Calculated properties

Sr2TiSnO6 in I4/m (-4.5% biaxial strain in the (100) plane) was studied in optB88-vdW (remark: doubtful), where its hole effective mass (harmonic mean over directions) equals 1.642 m_e.

InScN₂ in P4/mmm was studied in GGA-PBEsol, where its softest optical mode frequency at q = 0 (negative if unstable) equals 151.3 cm-1.

Within MACE-MPA-0 (machine-learned potential), Ti₂NiMnO₆ in R3 (remark: not the ground state) is found to have a volume per atom of 11.0 A^3/atom.

Within DFT-LDA, S in P3221 (at 1 GPa) is found to have a volume per atom of 19.7 A^3/atom. Measurements on S (Fddd) at ambient pressure find a volume of 25.76 Å³/atom (298 K, diffraction).

Within DFT-LDA, SnTi₂PbS₆ in P4/mmm is found to have a calculated band gap of 0.00 eV.

Cu₃AsP₂Cl₂ in Fmm2 was studied in PET-OMAD-S (machine-learned potential), where its volume per atom equals 19.0 A^3/atom.

ZrSi₃O₈ in Pm was studied in GGA-PBEsol, where its calculated band gap equals 4.02 eV.

GaAuSeTe in P4/mmm was studied in optB88-vdW, where its calculated band gap equals 0.00 eV.

Al₃Zr₂C₄ in P6₃/mmc ((11-20) plane strained biaxially by -2%) was studied in GGA-PBE, where its volume per atom equals 11.7 A^3/atom.

Within r2SCAN+D4, B2 AgLi (uniaxial [110] strain of +1%) is found to have a D(E) averaged from about 0.2 eV below to about 0.2 eV above EF of 0.274 states/eV per atom, an energy difference ΔE with respect to the unstrained lattice of 0.214 meV per atom and a uniaxial stress (tension positive) of 0.464 GPa.

Within PET-MAD-S 1.6 (machine-learned potential), rock-salt GaN in Fm-3m is found to have a volume per atom of 9.4 A^3/atom. As measured, GaN (P63mc) has a volume of 11.52 Å³/atom (diffraction).

Within r2SCAN+D3(BJ), NbAlAs₂Cl₂ in P2/m (at a pressure of 2 GPa) is found to have an a of 6.018 Å, a unit-cell edge length b of 2.993 Å, a unit-cell parameter c of 6.614 Å, a ρ_calc of 4.788 g/cm³, an average nearest-neighbour interatomic distance of 2.518 Å and a shortest Al–neighbor distance in the first coordination shell of 2.534 Å.

Within GGA-PBEsol, PtHfSi₂ in Pmmm is found to have a volume per atom of 15.2 A^3/atom.

Within SevenNet-0 (machine-learned potential), SnZnLi₂S₄ in I-4 is found to have a softest optical mode frequency at q = 0 (negative if unstable) of 94.01 cm-1.

Al₂NP in R3m ((0001) plane strained biaxially by -1.5%) was studied in GGA-PBE, where its energy difference ΔE with respect to the unstrained lattice equals 4.744 meV per atom and its mean biaxial stress (tension positive) equals -3.128 GPa.

Pd₂GeSi in Pmn2₁ was studied in PET-OMat-S (machine-learned potential), where its formation enthalpy equals -0.48 eV/atom.

Within PET-OMAD-S (machine-learned potential), ReMoS₂Se₂ in P3m1 (remark: doubtful: it includes the strain energy of another functional's geometry) is found to have a formation enthalpy of -0.54 eV/atom.

InAl₂Sc₃N₆ in C2/m ((001) plane strained biaxially by +3%) was studied in SevenNet-0 (machine-learned potential), where its energy difference ΔE with respect to the unstrained lattice equals 22.41 meV per atom and its mean biaxial stress (tension positive) equals 10.39 GPa.

Within rigid-ion Morse (force field), Sr2CaTi2O7 in I4mm (+2.25% biaxial strain in the (100) plane) is found to have a volume per atom of 13.1 A^3/atom.

Ca2LuCoO5 in Ima2 was studied in r2SCAN meta-GGA, where its net spin moment equals 0.00 μ_B/atom.

Within DFT-LDA, Rb₃CsI₂Br₂ in I4/mmm is found to have a VRH shear modulus G of 6.64 GPa, a VRH-averaged elastic modulus E of 17.52 GPa, an elastic constant C11 of 40.77 GPa, an elastic constant C12 of 3.43 GPa and an elastic constant C13 of 3.65 GPa.

ZnHgTe₂ in P-4m2 was studied in GGA-PBEsol, where its ρ_calc equals 6.984 g/cm³, its average nearest-neighbour interatomic distance equals 2.682 Å, its a equals 4.431 Å, its unit-cell parameter c equals 6.311 Å and its mean distance between the mercury site and the 4 closest atoms equals 2.802 Å.

Within GGA-PBE, Na₃Cl₂Br in P-6m2 is found to have a formation enthalpy of -1.74 eV/atom.

Within GGA-PBE, α-ZnSO₄ ((100) plane strained biaxially by -1%) is found to have an energy difference ΔE with respect to the unstrained lattice of 1.041 meV per atom and a mean biaxial stress (tension positive) of -1.016 GPa.